Calculated properties

Formula & Space group & Case & Method & Remark & Result & experiment \\
\hline
BiAgP2Se6 & R-3 & on the r2SCAN+rVV10 structure & QSGW & - & calculated E_gap 2.49 eV & band gap 1.4 eV (powder, 295 K, diffuse reflectance) \\
thenardite-type silver sulphate & - & - & r²SCAN+D4 & - & unit-cell edge length a 5.535 Å; b 10.863 Å; unit-cell parameter c 12.548 Å & a = 5.82 Å (oF56, on the paper's own axes) \\
lead hafnate & Pbam & - & DFT (r2SCAN) & - & E_coh 6.31 eV atom⁻¹ & - \\
L21 GaMnNi2 & - & - & AM05 & - & magnetization M 1.00 μB per atom & saturation moment per atom 1 μB (bulk samples) \\
rock-salt manganese(II) sulfide & - & on the r2SCAN structure & CAM-B3LYP & - & calculated E_gap 5.69 eV & - \\
Rb2Zn3Se4O12 & P2_1/c & - & DFT-PBEsol & - & atomic volume 17.5 Å³ per atom & volume 17.32 Å³/atom (293 K, diffraction) \\
Ba2B10O17 & P-1 & - & HSE06+D3 & - & formation energy per atom -2.73 eV atom⁻¹ & - \\
thallium lead iodide & Cmcm & - & DFT-PBE & - & b 15.493 Å; unit-cell parameter c 11.991 Å & a = 4.625, b = 14.885, c = 11.857 Å (diffraction, on the paper's own axes) \\
tetragonal thallium monosulfide & I4/mcm & - & r²SCANh & - & atomic volume 26.7 Å³ per atom & volume 25.76 Å³/atom (diffraction) \\
β-silver(I) telluride & P2_1/c & - & hybrid DFT (HSE06) & - & atomic volume 23.3 Å³ per atom & volume 22.61 Å³/atom (diffraction) \\
scheelite-type calcium molybdate & I4_1/a & - & optB88-vdW & - & formation energy per atom -2.82 eV atom⁻¹ & formation enthalpy -1541.4 kJ/mol (single crystal, 298 K) \\
Au3Ba4Ge20 & Pm-3n & - & DFT (r2SCAN) & - & longitudinal sound speed 3.96 km/s; shear-wave speed 2.12 km/s; TD 245 K & Debye temperature 249 K (type-I clathrate, calorimetric, heat capacity) \\
CoB & Pnma & - & r²SCAN+D3 & - & Co spin moment 0.00 Bohr magnetons & - \\
lithium zinc phosphate & Cc & - & BLYP & - & unit-cell edge length a 17.635 Å; b 9.955 Å; unit-cell parameter c 17.511 Å; β angle 111.06 degrees & - \\
BiMnO3 & C2/c & - & MS2 & - & magnetization M 0.80 μB per atom & saturation moment per atom 0.72 μB (monoclinic distorted perovskite, ceramic, 5 K, magnetometry) \\
CrF3 & R-3c & - & BLYP & - & Cr spin moment 2.34 Bohr magnetons & ordered moment 3 μB (rhombohedral VF3 type, for Cr, neutron diffraction) \\
rock-salt lanthanum phosphide & - & on the r2SCAN structure & PBE0 & - & calculated E_gap 0.71 eV & - \\
Ag8GeS6 & Pna21 & - & DFT-PBEsol & it relaxed far from the starting structure & formation energy per atom -0.14 eV atom⁻¹ & formation enthalpy -310 kJ/mol (298 K, EMF) \\
In2Na2SiS6 & Cc & on the r2SCAN structure & r²SCAN0 & - & calculated minimum vertical gap between the valence and conduction bands 4.43 eV & band gap 3.27 eV (monoclinic) \\
CsCl-type ZnTm & - & - & DFT (LDA) & - & K0 78 GPa & bulk modulus 70.7 GPa (300 K) \\
calcium iodide & P-3m1 & - & DFT (r2SCAN) & - & formation energy per atom -1.87 eV atom⁻¹ & formation enthalpy -537 kJ/mol (298 K) \\
Ag3Ba4Ge20 & Pm-3n & - & hybrid DFT (HSE06) & perhaps far from converged in the k-mesh & TD 238 K & Debye temperature 323 K (type-I clathrate, calorimetric, heat capacity) \\
Lu7CsSe11 & Cmce & - & hybrid DFT (HSE06) & - & calculated minimum vertical gap between the valence and conduction bands 2.49 eV & - \\
cesium tetrachlorocuprate(II) & Pnma & - & LAK & - & atomic volume 32.6 Å³ per atom & volume 32.86 Å³/atom (diffraction) \\
CaCl2-type CaBr2 & Pnnm & on the r2SCAN+rVV10 structure & AFQMC & - & E_coh 3.91 eV atom⁻¹ & cohesive energy 3.76 eV per atom (heats of formation) \\
Au3Hf & Pmmn & - & r²SCAN+D4 & - & atomic volume 17.8 Å³ per atom & - \\
CsCl-type cesium bromide & Pm-3m & - & DFT-PBEsol & - & formation energy per atom -1.78 eV atom⁻¹ & formation enthalpy -94.3 kcal/mol (CsCl type, 298 K) \\
pyrite-type silicon diphosphide & - & - & DFT-PBE & - & atomic volume 15.8 Å³ per atom & volume 15.28 Å³/atom (diffraction) \\
B2 GaRu & Pm-3m & - & OFR2 & - & atomic volume 13.4 Å³ per atom & volume 13.64 Å³/atom (diffraction) \\
Al2Fe3Si4 & Cmcm & - & optB88-vdW & - & formation energy per atom -0.36 eV atom⁻¹ & - \\
rock-salt lithium fluoride & - & - & BLYP & - & longitudinal sound speed 7.01 km/s; shear-wave speed 4.15 km/s; TD 661 K & longitudinal speed of sound 7.149 km/s (NaCl structure, polycrystal, derived from elastic constants and density, VRH average), transverse speed of sound 4.31 km/s, Debye temperature 732 K (calorimetric, low-temperature specific heat) \\
α-SnS & Pnma & - & revPBE+D3 & of the electrons alone, at long wavelengths & n 4.26; birefringence Δn 0.473 & SnS (Pnma): refractive index 3.6 (single crystal, doped, infrared reflectivity) \\